Simulation summary

* chalcopyrite CuAlS2: AFQMC on the volume (with the RPA's size correction) bulk modulus by AFQMC 83.8 GPa, volume by AFQMC 18.49 Å³ per atom, correction by AFQMC to the volume 0.7 %; vs measured: bulk modulus = 94 GPa (chalcopyrite), volume = 18.38 Å³/atom (diffraction)
* ilmenite CdTiO3 (R-3): AFQMC on the volume (with the RPA's size correction) bulk modulus by AFQMC 170 GPa, volume by AFQMC 11.73 Å³ per atom, correction by AFQMC to the volume -0.8 %; vs measured: volume = 11.85 Å³/atom (diffraction); CdTiO3 (phase not stated): bulk modulus = 214 GPa